Computed values

Formula, Symmetry, Case, Method, Remark, top zone-centre optical mode [1/cm], experiment
Li3Zn2Bi2, C2/m, -, PET-MAD-S 1.6 (machine-learned potential), without LO-TO splitting, 281, -
AlBaSi, "P6̄m2, No. 187", "-1.5% (0001) biaxial strain, out-of-plane dimension fixed", DFT-r2SCAN, without LO-TO splitting, 444, -
InBP₂, "P4̄m2, No. 115", -, PET-OMAD-S (machine-learned potential), without LO-TO splitting, 630, -
Ti₂YLaO₆, "P4/mmm, No. 123", -, MACE-MPA-0 (machine-learned potential), without LO-TO splitting, 638, -
Mg2HgSeTe2, I-4m2, +2.4% biaxial strain in the (001) plane, DFT-PBE, without LO-TO splitting, 255, -
1T-TiSe₂, -, -, PBE+D3(BJ), without LO-TO splitting, 313, -
In4YSc3N8, P3m1, -, PET-OMat-S (machine-learned potential), without LO-TO splitting, 626, -
Al₂LaYO₆, "P3̄m1, No. 164", -, MACE-MPA-0+D3(BJ) (machine-learned potential), without LO-TO splitting, 851, -
rocksalt TiC, -, under an applied pressure of 2.5 GPa, MEAM (force field), without LO-TO splitting, 693, -
ordered Hf₀.₅Zr₀.₅O₂, "Cmmm, No. 65", -, DFT-r2SCAN, without LO-TO splitting, 796, -
zinc-blende ZnSe, F-43m, on the lattice of MnSe, DFT-PBEsol, without LO-TO splitting, 177, "unstrained ZnSe (zinc blende, F-43m): highest zone-centre phonon = 205 cm⁻¹ (powder, 300 K, Raman scattering)"
TiO₂, "P3₂21, No. 154", "(0001) biaxial strain, ε = +0.8%", rev-vdW-DF2, without LO-TO splitting, 947, "unstrained TiO2 (rutile, P42/mnm): highest zone-centre phonon = 826 cm⁻¹ (B2g, highest Raman-active mode)"
GaBNP, "P3m1, No. 156", -, DFT-PBE, without LO-TO splitting, 859, -
rutile GeO₂, "P4₂/mnm, No. 136", under an applied pressure of 15 GPa, DFT-PBE, without LO-TO splitting, 867, "GeO2 (rutile, P42/mnm) at ambient pressure: highest zone-centre phonon = 870 cm⁻¹ (B2g Raman)"
MnTiMg₂O₆, "P4/mmm, No. 123", -, PET-OMat-S (machine-learned potential), not the ground state; without LO-TO splitting, 779, -
RuPt, P4/mmm, +0.8% biaxial strain in the (001) plane, DFT-r2SCAN, without LO-TO splitting, 202, -